Simulation summary

| crystal | space group | theory | result | experiment |
|---|---|---|---|---|
| Ti2ZrTe4 | C2/m, monoclinic | r2SCAN+rVV10 | Zr 4d partial density of states at the Fermi level per eV per Zr atom 0.91; Ti 3d partial density of states at the Fermi level per eV per Ti atom 0.88; Te 5s partial density of states at the Fermi level per eV per Te atom 0.006; Te 5p partial density of states at the Fermi level per eV per Te atom 0.073 | - |
| La3Pd2Sn3 | Cmcm | r²SCAN | Vzz(Pd) 6.37 ×10²¹ V/m²; ηQ(Pd) 0.03; Pd NQCC (absolute value) 102 MHz; Pd NQR frequency ν_NQR (highest line) 30.5 MHz | - |
| Au3TlO6 | C2/m, monoclinic | r2SCAN+rVV10 | ΔEf -0.4 eV/atom | - |
| AuCoS2 | P63/mmc, hexagonal | r²SCAN | in-plane (ab) hole effective mass 2.8 m₀; c-axis hole mass mh,c 0.54 m₀ | - |
| calcium metaborate(I) | - | r2SCAN shifted to the HSE06 gap | refractive index for 589 nm light polarised parallel to the a-axis 1.69; refractive index n along [010] at λ = 589 nm 1.65; refractive index along the c axis at 589 nm 1.59 | - |
| Zn9CuNi2 | P-1, triclinic | r²SCAN | lightness in the CIE L*a*b* color space 81; CIELAB a* -3; CIELAB b* -4; C* 5 | - |
| Sn2Ca8Ge | C2/m, monoclinic | r²SCAN | net magnetization 0.091 T; spin polarization at the Fermi level 53 % | - |
| MgRb3Cs3Cl8 | R-3m, rhombohedral | r2SCAN+rVV10 | in-plane (ab) hole effective mass 4.7 m₀; c-axis hole mass mh,c 3.0 m₀ | - |
| Bi4Pd8Se | Pmm2, orthorhombic | r²SCAN | real permittivity ε′ at 633 nm -7.1; imaginary permittivity ε″ at 633 nm 21 | - |
| Ga2PbO4 | Ama2, orthorhombic | r²SCAN | shortest Ga–O distance 1.83 angstrom; shortest Pb–O distance 2.27 angstrom | - |
| Y3Co4B4N3 | I4/mmm | r²SCAN | reflectivity (450 nm) 42 %; reflectivity (550 nm) 43 %; reflectivity (633 nm) 46 %; reflectivity (650 nm) 47 % | - |
| C6H6O5S | P21/c | r2SCAN+rVV10 | volume 10 A^3/atom | volume = 10.99 Å³/atom (294 K, diffraction) |
| SnScBa2Se5 | Cmc21, orthorhombic | r2SCAN+rVV10 | ΔEf -1.7 eV/atom | - |
| thallium dihydrogen phosphate | P21/c, monoclinic | r²SCAN | number of electrons in occupied 3p states per P atom 1.1; band center ε_3p − E_VBM of occupied P states -5.35 eV; number of electrons in occupied 2p states per O atom 5.0; band center ε_2p − E_VBM of occupied O states -3.05 eV | - |
| TaYEu2O6 | P21/c, monoclinic | r²SCAN | shortest Ta–O distance 2.00 angstrom; shortest Y–O distance 2.24 angstrom; shortest Eu–O distance 2.46 angstrom | - |
| zinc nitrate | Pa-3, cubic | r²SCAN | number of electrons in occupied 3d states per Zn atom 10; band center ε_3d − E_VBM of occupied Zn states -4.39 eV; number of electrons in occupied 2p states per N atom 1.8; band center ε_2p − E_VBM of occupied N states -7.93 eV; number of electrons in occupied 2p states per O atom 4.5; band center ε_2p − E_VBM of occupied O states -3.42 eV | - |
| Bi3Sc6Sb2Te | C2/m, monoclinic | r2SCAN+rVV10 | real permittivity ε′ at 633 nm 9.5; imaginary permittivity ε″ at 633 nm 14 | - |
| AmPdRa2O6 | Fm-3m, cubic | r²SCAN | volume 15 A^3/atom | - |
| BiHf2 | C2/m, monoclinic | r²SCAN | calculated energy gap including spin-orbit interaction 0.00 eV | - |
| La5BaS8 | I-4, tetragonal | r²SCAN | real permittivity ε′ at 633 nm 6.3; imaginary permittivity ε″ at 633 nm 0.88 | - |
| Bi2Pt6As | C2/m, monoclinic | r²SCAN | lightness in the CIE L*a*b* color space 81; CIELAB a* -1; CIELAB b* 1; C* 2 | - |
| AuMg2Ge | P4/mmm, tetragonal | r²SCAN | Au 5d partial density of states at the Fermi level per eV per Au atom 0.049; Ge 4s partial density of states at the Fermi level per eV per Ge atom 0.064; Ge 4p partial density of states at the Fermi level per eV per Ge atom 0.47 | - |
| C16H14N2O4S | P21, monoclinic | r2SCAN+rVV10 | average partial charge on carbon by Bader partitioning 0.19 e; average partial charge on hydrogen by Bader partitioning 0.12 e; average partial charge on oxygen by Bader partitioning -1.29 e; average partial charge on nitrogen by Bader partitioning -1.37 e; average partial charge on sulfur by Bader partitioning 3.16 e | - |
| VTaMgO6 | P42nm, tetragonal | r2SCAN shifted to the HSE06 gap | refractive index perpendicular to the c axis at 589 nm 2.75; refractive index along the c axis at 589 nm 2.78 | - |